{"compound": "ordered Hf0.5Ti0.5O2", "space_group": "Pc, no. 7", "system": "uniaxial strain ε = -0.5% along [100]", "method": "MACE-MPA-0+D3(BJ) (machine-learned potential)", "atomic volume [Å³ per atom]": 11}
{"compound": "NiAgCu2", "space_group": "R3m, no. 160", "method": "SevenNet-l3i5 (machine-learned potential)", "atomic volume [Å³ per atom]": 13}
{"compound": "wurtzite zinc monoxide", "space_group": "P6_3mc, no. 186", "system": "uniaxial strain ε = -1% along [1-100]", "method": "PW91", "atomic volume [Å³ per atom]": 12, "lab value": "unstrained ZnO (P63mc): volume = 11.80 Å³/atom (diffraction)"}
{"compound": "BaVN2O8", "space_group": "C2/m", "method": "PBE+U", "atomic volume [Å³ per atom]": 12}
{"compound": "Ba2LaTaO6", "space_group": "R-3, no. 148", "method": "PBE", "atomic volume [Å³ per atom]": 17}
{"compound": "MnP-type PtGe", "space_group": "Pnma", "system": "-2% uniaxial strain along [010]", "method": "PET-OMAD-S (machine-learned potential)", "atomic volume [Å³ per atom]": 16, "lab value": "unstrained PtGe (Pnma): volume = 16.08 Å³/atom (diffraction)"}
{"compound": "anti-NiAs-type niobium(III) nitride", "method": "r²SCAN", "atomic volume [Å³ per atom]": 11, "lab value": "volume = 10.55 Å³/atom (diffraction)"}
{"compound": "ordered Mg0.5Zn0.5O", "space_group": "P3m1, no. 156", "method": "vdW-DF-cx", "atomic volume [Å³ per atom]": 12}